Task: estimate the PBEsol result for ZrMn2Pd9 [P4/mmm] (+1.2% uniaxial strain along [100]).
Answer: unit cell dimension c 11.57 angstrom, mass density 10.83 g/cm3, ⟨dNN⟩ 2.722 angstrom, shortest Pd–neighbor distance in the first coordination shell 2.689 angstrom, longest Pd bond length in the first coordination shell 2.801 angstrom and ⟨ε⊥⟩ -0.450 %

Q: What does r2SCAN give for Au3Ta2 [I4/mmm] (-1% strain applied along the [100] axis)?
A: The unit cell dimension c is 20.66 angstrom, the mass density is 18.24 g/cm3, the ⟨dNN⟩ is 2.868 angstrom, the shortest Au–neighbor distance in the first coordination shell is 2.865 angstrom, the longest Au bond length in the first coordination shell is 3.003 angstrom and the ⟨ε⊥⟩ is 0.324 %.

Q: What does PBEsol give for Co8Fe [I4/mmm] (-2% strain applied along the [100] axis)?
A: The unit cell dimension c is 3.510 angstrom, the mass density is 9.357 g/cm3, the ⟨dNN⟩ is 2.398 angstrom, the shortest Co–neighbor distance in the first coordination shell is 2.384 angstrom, the longest Co bond length in the first coordination shell is 2.498 angstrom and the ⟨ε⊥⟩ is 0.594 %.

Task: estimate the r2SCAN result for Ni2Ca5Sr3S12 [R32] (ε_biax = -0.8% in the (11-20) plane).
Answer: unit cell dimension c 13.39 angstrom, mass density 3.341 g/cm3, ⟨dNN⟩ 2.543 angstrom, shortest Ca–neighbor distance in the first coordination shell 2.737 angstrom, longest Ca bond length in the first coordination shell 3.625 angstrom and lattice strain perpendicular to the (11-20) planes 0.651 %

Q: What does r2SCAN give for YPd5Al4 [P4/mmm] (-1.5% uniaxial strain along [100])?
A: The unit cell dimension c is 16.05 angstrom, the mass density is 7.869 g/cm3, the ⟨dNN⟩ is 2.664 angstrom, the shortest Pd–neighbor distance in the first coordination shell is 2.600 angstrom and the longest Pd bond length in the first coordination shell is 3.129 angstrom.

Task: estimate the r2SCAN result for Ni2HfSi2 [I4/mmm] (-0.75% strain applied along the [100] axis).
Answer: unit cell dimension c 9.638 angstrom, mass density 8.809 g/cm3, ⟨dNN⟩ 2.367 angstrom, shortest Hf–neighbor distance in the first coordination shell 2.864 angstrom, longest Hf bond length in the first coordination shell 3.055 angstrom and ⟨ε⊥⟩ 0.237 %

Q: What does HSE06 give for GaInCdGeN4 [I-4] (-2% strain applied along the [100] axis)?
A: The unit cell dimension c is 9.086 angstrom, the mass density is 6.753 g/cm3, the ⟨dNN⟩ is 1.956 angstrom, the shortest N–neighbor distance in the first coordination shell is 1.860 angstrom, the longest N bond length in the first coordination shell is 2.244 angstrom and the ⟨ε⊥⟩ is 0.792 %.

Task: estimate the r2SCAN result for BiAgLaF [P4/nmm] (remark: doubtful).
Answer: unit cell dimension c 9.358 angstrom

Q: What does HSE06 give for TlLi2AsS4 [I-42m] (ε_biax = +1.5% in the (100) plane)?
A: The unit cell dimension c is 8.464 angstrom, the mass density is 3.774 g/cm3, the ⟨dNN⟩ is 2.384 angstrom, the shortest Tl–neighbor distance in the first coordination shell is 3.170 angstrom, the longest Tl bond length in the first coordination shell is 3.464 angstrom and the lattice strain perpendicular to the (100) planes is -1.296 %.

Q: What does HSE06 give for BaNa4As2 [R-3m] (ε_biax = +3% in the (10-10) plane)?
A: The unit cell dimension c is 26.98 angstrom, the mass density is 3.186 g/cm3, the ⟨dNN⟩ is 3.031 angstrom, the shortest Ba–neighbor distance in the first coordination shell is 3.524 angstrom, the longest Ba bond length in the first coordination shell is 3.738 angstrom and the lattice strain perpendicular to the (10-10) planes is -1.497 %.

Task: estimate the rev-vdW-DF2 result for BiAu [Pmma] (remark: doubtful).
Answer: unit cell dimension c 7.864 angstrom

Task: estimate the PBEsol result for NiPt2Co2Fe5 [P4mm] (ε_biax = -2.4% in the (100) plane).
Answer: unit cell dimension c 16.19 angstrom, mass density 12.03 g/cm3, ⟨dNN⟩ 2.470 angstrom, shortest Ni–neighbor distance in the first coordination shell 2.421 angstrom, longest Ni bond length in the first coordination shell 2.753 angstrom and lattice strain perpendicular to the (100) planes 2.643 %

Q: What does PBEsol give for NiCu2Ir [I4/mmm] (ε_biax = -2.4% in the (100) plane)?
A: The unit cell dimension c is 7.151 angstrom, the mass density is 13.35 g/cm3, the ⟨dNN⟩ is 2.499 angstrom, the shortest Cu–neighbor distance in the first coordination shell is 2.490 angstrom, the longest Cu bond length in the first coordination shell is 2.604 angstrom and the lattice strain perpendicular to the (100) planes is 3.623 %.

As measured, unstrained AlSrGeH (P3m1) has c = 4.971 Å (powder diffraction).
Q: What does r2SCAN give for AlSrGeH [P3m1] (ε_biax = -1% in the (10-10) plane)?
A: The unit cell dimension c is 4.940 angstrom, the mass density is 4.088 g/cm3, the ⟨dNN⟩ is 2.108 angstrom, the shortest H–neighbor distance in the first coordination shell is 1.725 angstrom, the longest H bond length in the first coordination shell is 1.725 angstrom and the lattice strain perpendicular to the (10-10) planes is 0.462 %.

Task: estimate the HSE06+D3 result for C2H3P [Cmc21] (pressurized to 4.5 GPa) (remark: doubtful: two programs disagree under rVV10).
Answer: unit cell dimension c 8.884 angstrom

Q: What does HSE06+D3 give for C2N2S [Cmce] (remark: doubtful: two programs disagree under rVV10)?
A: The unit cell dimension c is 12.97 angstrom.

As measured, unstrained NiPt2Fe (ferronickelplatinum, P4/mmm) has a = 3.871, c = 3.635 Å and a density of 15.39 g/cm³ (calculated from X-ray cell).
Q: What does PBEsol give for NiPt2Fe [P4/mmm] (-1% strain applied along the [100] axis)?
A: The unit cell dimension c is 3.647 angstrom, the mass density is 15.93 g/cm3, the ⟨dNN⟩ is 2.623 angstrom, the shortest Fe–neighbor distance in the first coordination shell is 2.623 angstrom, the longest Fe bond length in the first coordination shell is 2.686 angstrom and the ⟨ε⊥⟩ is 0.378 %.

In experiments on unstrained Ca2B2SiO7 (P-421m), a = 7.125, c = 4.818 Å (diffraction).
Q: What does r2SCAN give for Ca2B2SiO7 [P-421m] (+1% strain applied along the [100] axis)?
A: The unit cell dimension c is 4.808 angstrom, the mass density is 3.278 g/cm3, the ⟨dNN⟩ is 1.639 angstrom, the shortest B–neighbor distance in the first coordination shell is 1.384 angstrom, the longest B bond length in the first coordination shell is 1.595 angstrom and the ⟨ε⊥⟩ is -0.249 %.

Q: What does r2SCAN give for Sc2SiSe [R-3m] (+1.5% uniaxial strain along [11-20])?
A: The unit cell dimension c is 19.27 angstrom, the mass density is 3.920 g/cm3, the ⟨dNN⟩ is 2.718 angstrom, the shortest Sc–neighbor distance in the first coordination shell is 2.692 angstrom, the longest Sc bond length in the first coordination shell is 2.815 angstrom and the ⟨ε⊥⟩ is -0.400 %.

When unstrained ZnCu2GeSe4 (I-42m) is measured, c = 11.04 Å (reported as stannite, Cu/Zn disorder likely, X-ray diffraction). When unstrained ZnCu2GeSe4 (tetragonal stannite, I-42m) is measured, the density is 5.54 g/cm³ (calculated from X-ray cell).
Q: What does r2SCAN give for stannite-type ZnCu2GeSe4 (ε_biax = -1% in the (100) plane)?
A: The unit cell dimension c is 11.08 angstrom, the mass density is 5.587 g/cm3, the ⟨dNN⟩ is 2.398 angstrom, the shortest Zn–neighbor distance in the first coordination shell is 2.472 angstrom, the longest Zn bond length in the first coordination shell is 2.472 angstrom and the lattice strain perpendicular to the (100) planes is 1.195 %.

Task: estimate the r2SCAN result for Ag5Ti2 [I4/mmm] (+0.75% strain applied along the [100] axis).
Answer: unit cell dimension c 28.45 angstrom, mass density 8.741 g/cm3, ⟨dNN⟩ 2.869 angstrom, shortest Ag–neighbor distance in the first coordination shell 2.898 angstrom, longest Ag bond length in the first coordination shell 2.923 angstrom and ⟨ε⊥⟩ -0.291 %

Task: estimate the r2SCAN result for LiNi2Al [P4/mmm] (remark: doubtful).
Answer: unit cell dimension c 5.567 angstrom

Experiment gives unstrained Ti6O (P-31c) a = 5.14, c = 9.48 Å (diffraction).
Task: estimate the r2SCAN result for Ti6O [P-31c] (+2.4% biaxial strain in the (10-10) plane).
Answer: unit cell dimension c 9.689 angstrom, mass density 4.601 g/cm3, ⟨dNN⟩ 2.105 angstrom, shortest Ti–neighbor distance in the first coordination shell 2.096 angstrom, longest Ti bond length in the first coordination shell 2.120 angstrom and lattice strain perpendicular to the (10-10) planes -2.432 %

When unstrained C5N4 (R3c) is measured, a = 9.062, c = 11.625 Å.
Q: What does HSE06+D3 give for C5N4 [R3c] (ε_biax = +3% in the (11-20) plane)?
A: The unit cell dimension c is 11.93 angstrom, the mass density is 1.351 g/cm3, the ⟨dNN⟩ is 1.185 angstrom, the shortest N–neighbor distance in the first coordination shell is 1.148 angstrom, the longest N bond length in the first coordination shell is 1.148 angstrom and the lattice strain perpendicular to the (11-20) planes is -0.260 %.

Q: What does r²SCAN+rVV10 give for Pt4TaS6Se4 [P3m1] (remark: doubtful: two programs disagree under rev-vdW-DF2)?
A: The unit cell dimension c is 27.43 angstrom.

Q: What does r²SCAN+D3(BJ) give for HfH2Se2 [C2/m] (remark: doubtful)?
A: The unit cell dimension c is 8.637 angstrom.

In experiments on unstrained Ti3La4O12 (12R, R-3), a = 5.551, c = 26.178 Å.
Q: What does r2SCAN give for Ti3La4O12 [R-3] (ε_biax = -3% in the (11-20) plane)?
A: The unit cell dimension c is 25.41 angstrom, the mass density is 6.570 g/cm3, the ⟨dNN⟩ is 2.006 angstrom, the shortest O–neighbor distance in the first coordination shell is 1.844 angstrom, the longest O bond length in the first coordination shell is 2.114 angstrom and the lattice strain perpendicular to the (11-20) planes is 2.193 %.

In the lab, unstrained KGdTe2 (R-3m) shows a = 4.497, c = 24.433 Å (diffraction).
Q: What does PBEsol give for KGdTe2 [R-3m] (+1.5% uniaxial strain along [1-100])?
A: The unit cell dimension c is 24.15 angstrom, the mass density is 5.341 g/cm3, the ⟨dNN⟩ is 3.190 angstrom, the shortest Te–neighbor distance in the first coordination shell is 3.093 angstrom, the longest Te bond length in the first coordination shell is 3.487 angstrom and the ⟨ε⊥⟩ is -0.415 %.

Experiment gives unstrained WIr3 (P63/mmc) a = 5.496, c = 4.39 Å (diffraction).
Q: What does r2SCAN give for D019 WIr3 [P63/mmc] (-0.8% biaxial strain in the (11-20) plane)?
A: The unit cell dimension c is 4.369 angstrom, the mass density is 21.96 g/cm3, the ⟨dNN⟩ is 2.699 angstrom, the shortest W–neighbor distance in the first coordination shell is 2.700 angstrom, the longest W bond length in the first coordination shell is 2.775 angstrom and the lattice strain perpendicular to the (11-20) planes is 0.564 %.

Task: estimate the r2SCAN result for Ta2WCo9 [R3m] (+0.5% biaxial strain in the (10-10) plane).
Answer: unit cell dimension c 18.59 angstrom, mass density 12.85 g/cm3, ⟨dNN⟩ 2.460 angstrom, shortest Ta–neighbor distance in the first coordination shell 2.540 angstrom, longest Ta bond length in the first coordination shell 2.603 angstrom and lattice strain perpendicular to the (10-10) planes -0.359 %

Q: What does r2SCAN give for Bi2FeBa7O2 [I4/mmm] (remark: doubtful: two programs disagree under PBEsol)?
A: The unit cell dimension c is 29.42 angstrom.

When unstrained Bi2Te2Se (R-3m) is measured, a = 4.281, c = 29.922 Å (powder X-ray diffraction). When unstrained Bi2Te2Se (kawazulite, R-3m) is measured, the density is 8.08 g/cm³ (calculated from X-ray cell).
Q: What does HSE06+D3 give for tetradymite-type Bi2Te2Se [R-3m] (+4.5% uniaxial strain along [11-20])?
A: The unit cell dimension c is 30.08 angstrom, the mass density is 7.562 g/cm3, the ⟨dNN⟩ is 3.038 angstrom, the shortest Se–neighbor distance in the first coordination shell is 3.081 angstrom, the longest Se bond length in the first coordination shell is 3.117 angstrom and the ⟨ε⊥⟩ is -1.486 %.